First-principles data

With HSE12s, we obtain for wakefieldite (VYO<sub>4</sub>) a calculated widest gap near the Fermi level of 4.828 eV and a calculated gap between filled and empty levels of 4.828 eV. In the lab, it shows a band gap of 3.8 eV (zircon, single crystal, optical absorption and reflectance).

With HSEsol, we obtain for a neutral Cu interstitial in Ca4Cu3Zn [Pmm2] (32-atom cell) a density of states within about 0.4 eV of the Fermi level of 0.475 states/eV per atom.

Calculations on Sn<sub>5</sub>GaMg<sub>4</sub> (1 1 0) [P4/mmm] (d<sub>slab</sub> = 7.1 Å) with HSE06 yield a calculated band gap of 0.0 eV.

With r2SCAN+rVV10, we obtain for Sn<sub>Fe</sub> in Heusler GaCo<sub>2</sub>Fe (1/8 substitution) a substitution energy of 1.6 eV.

With v2-sregTM, we obtain for ordered Ta<sub>0.5</sub>Nb<sub>0.5</sub>FeB [Amm2] a density of states within about 0.4 eV of the Fermi level of 0.382 states/eV per atom, a spin polarisation near the Fermi level of -8.53 % and a largest spin moment on one atom of 2.280 μB.

Calculations on LaY2AlO6 [Pmn21] with HSE06 yield a calculated widest gap near the Fermi level of 5.247 eV and a calculated gap between filled and empty levels of 5.247 eV.

Calculations on ZnCu<sub>2</sub>GeSe<sub>4</sub> [Fmm2] with HSE06 yield a median energy of the optical transitions of 5.268 eV.

Calculations on neutral v<sub>Cd</sub> (site 1 of 2) in ordered Cd<sub>0.5</sub>Zn<sub>0.5</sub>S [Pmm2] (24-atom supercell) with r²SCAN (remark: doubtful: the moment doesn't fit the electron count, so bands are partly filled on this k-mesh) yield a calculated widest gap near the Fermi level of 1.724 eV and a calculated gap between filled and empty levels of 0.000 eV.

With r²SCAN, we obtain for Hf4CN2 [P1] a lattice constant a of 6.193 Å, a lattice constant b of 6.226 Å, a lattice constant c of 6.409 Å, a density of 13.20 g/cm³, a mean distance to the nearest neighbour of 2.231 Å and a mean distance from Hf to its 4 nearest neighbours of 2.262 Å.

Calculations on Sn substituting for Co in L12 TaCo3 [Pm-3m] (1 in 24) with LDA (remark: doubtful: it includes the strain energy of another functional's geometry) yield a substitution energy of 1.3 eV.

Calculations on YCd2SbO6 [R3] with r²SCAN yield a lattice constant a of 5.599 Å and a lattice constant c of 14.55 Å.

With r2SCAN+SOC, we obtain for Bi<sub>Ge</sub> in ordered Mg<sub>2</sub>IrGe<sub>0.5</sub>Si<sub>0.5</sub> [P-6m2] (1/4 substitution) a density of states within about 0.4 eV of the Fermi level of 0.257 states/eV per atom.

With GGA-PBEsol, we obtain for neutral v<sub>Ni</sub> (next to 4 Mn and 8 Ni) in Ni<sub>6</sub>FeMn [P4/mmm] (32-atom supercell) a density of states within about 0.4 eV of the Fermi level of 0.900 states/eV per atom, a spin polarisation near the Fermi level of -15.01 %, a net spin moment of the cell of 38.65 μB and a largest spin moment on one atom of 3.322 μB.

With GGA-PBEsol, we obtain for Pt<sub>Pd</sub> (site 4 of 4) in Pd<sub>9</sub>Ti<sub>2</sub>Y [P4/mmm] (1/18 substitution) a density of states within about 0.4 eV of the Fermi level of 0.354 states/eV per atom.

With GGA-PBEsol, we obtain for a (10-10)-cut slab of Al<sub>3</sub>Ni<sub>2</sub>CoZr<sub>3</sub> (ca. 12 Å thick, in the ordered crystal's own setting, outermost Ni sites occupied by Pt) a mean distance to the nearest neighbour of 2.531 Å, a height between the outermost atoms of 10.38 Å and a distance from a replaced site to the nearest atom of the rest of the film of 2.564 Å.

Calculations on Au<sub>V</sub> in L12 Ir<sub>3</sub>V (1/8 substitution) with r²SCAN yield a density of states within about 0.4 eV of the Fermi level of 0.657 states/eV per atom.

With LDA, we obtain for a free-standing 2D crystal of Sn<sub>4</sub>MoS<sub>10</sub> [C2/m] (thickness of 2 layers) a net moment of 0.1 μB per atom.

With r²SCAN, we obtain for B<sub>Be</sub> in HgBeS<sub>2</sub> [P-4m2] (1/8 substitution) a calculated widest gap near the Fermi level of 1.283 eV and a calculated gap between filled and empty levels of 0.000 eV.

Calculations on Co<sub>2</sub>Rh<sub>3</sub>Ru<sub>3</sub> [R-3m] with GGA-PBEsol yield a lowest optical phonon at the zone centre (negative if imaginary) of 57.94 cm⁻¹.

Calculations on WNb<sub>2</sub>TaTe<sub>8</sub> [Imm2] with PBEsol+DMFT yield a calculated band gap of 0.0 eV.

With LDA, we obtain for NbYSi (1 0 0) [I4/mmm] (d<sub>slab</sub> = 7.9 Å) a density of states within about 0.2 eV of the Fermi level of 1.196 states/eV per atom.

Calculations on a (001)-cut slab of NiScMg (ca. 8 Å thick, in the ordered crystal's own setting, outermost Mg sites occupied by Zn) with HSE06 yield a density of states within about 0.2 eV of the Fermi level of 0.661 states/eV per atom.

Calculations on S<sub>O</sub> (site 5 of 5) in Li<sub>4</sub>TeO<sub>5</sub> [P-1] (1/20 substitution) with r²SCAN yield a substitution energy of 3.5 eV.

With r2SCAN+rVV10, we obtain for MnWTa<sub>2</sub> (0 0 1) [Pmma] (d<sub>slab</sub> = 8.8 Å) a work function of 5.0 eV.